Computed values

According to EAM (force field), γ-CuTi [P4/nmm] (biaxial ε_∥ = -3.6%, (110) plane) has an average volume per atom of 14.1 Å³ per atom. In the lab, unstrained CuTi (P4/nmm) shows a volume of 14.22 Å³/atom (diffraction).

According to DFT-PBEsol, AuBiIn [P4/nmm] has an incompressibility of 73 GPa.

At the DFT-PBE level, IrNb [P4/mmm] shows an electronic density of states near the Fermi level (within about 0.2 eV) of 0.803 states/eV per atom, a Fermi-surface average of v_F of 6.237 10⁵ m/s, a polarization-averaged intraband plasma energy of 7.939 eV, an in-plane Drude plasma frequency of 7.989 eV, a Drude plasma energy ħω_p along the c axis of 7.838 eV and a ρ × λ (directional average) of 5.708 10⁻¹⁶ Ω m².

At the DFT-PBE level, IrRu [P-3m1] shows an average volume per atom of 14.1 Å³ per atom.